## BiHgBaRb (F$\bar{4}$3m, #216), (110) facet, 5.9 Å thick
HSE06 results
theoretical bandgap: 1.26 eV

## Co4Ni (Immm), (010) surface, 7.0 Å film
PBEsol results
magnetization M: 1.51 Bohr magnetons per atom

## PdHfSi (Pnma, #62), Ta dopant on a Hf site, sublattice concentration 1/16
HSE06 results
substitution energy E$_{sub}$: 1.13 eV

## Ga3PSb2 (R3), neutral O interstitial, 24-atom cell
r2SCAN results
maximum host-atom displacement: 0.425 Å

## wurtzite boron monophosphide, Br dopant on a P site, doped with 12.5% bromine
HSE06 results
remark: doubtful: the cells may differ in a second way, such as a distortion that only some of them made, so their differences needn't come from the stated change
theoretical max. energy gap near E$_F$: 2.417 eV
theoretical highest occupied to lowest unoccupied eigenvalue gap: 2.417 eV
experiment: undoped BP (F-43m): band gap = 2.2 eV (powder, optical spectroscopy)

## Ti2NiPtGe2 (P-4m2)
evGW0@r2SCAN results
theoretical bandgap: 0.81 eV

## Cs$_2$Se$_2$O$_5$ (P1, #1), neutral Cs monovacancy (7-fold site), 27-atom supercell
r2SCAN results
net magnetic moment of the simulation cell (spin only): 1 Bohr magnetons
largest on-site spin moment: 0.144 Bohr magnetons

## ordered Rb$_{0.5}$Li$_{0.5}$Br (Immm, #71), (100) facet, 6.4 Å thick
HISS results
valence band maximum below the vacuum level: 6.94 eV

## Ni$_5$Si$_2$ (Cccm, #66)
r2SCAN results
density of electronic states g(E) within roughly 0.4 eV on either side of the Fermi level: 0.575 states/eV per atom

## Al$_5$PtCo$_4$ (P4/mmm, #123), (110) facet, 4.0 Å thick
HSE06 results
remark: doubtful: the run may have ended in a false, metastable or unconverged electronic or spin state
magnetization M: 0.65 Bohr magnetons per atom

## keithconnite (Pd$_{20}$Te$_7$)
PBEsol results
density of electronic states g(E) within roughly 0.4 eV on either side of the Fermi level: 0.452 states/eV per atom

## MgRbSbBr$_6$ (P312, #149), Te dopant on a Br site, doped with 16.7% tellurium
SCAN results
remark: doubtful: the moment doesn't fit the electron count, so bands are partly filled on this k-mesh
net magnetic moment of the simulation cell (spin only): 0.500 Bohr magnetons
largest on-site spin moment: 0.206 Bohr magnetons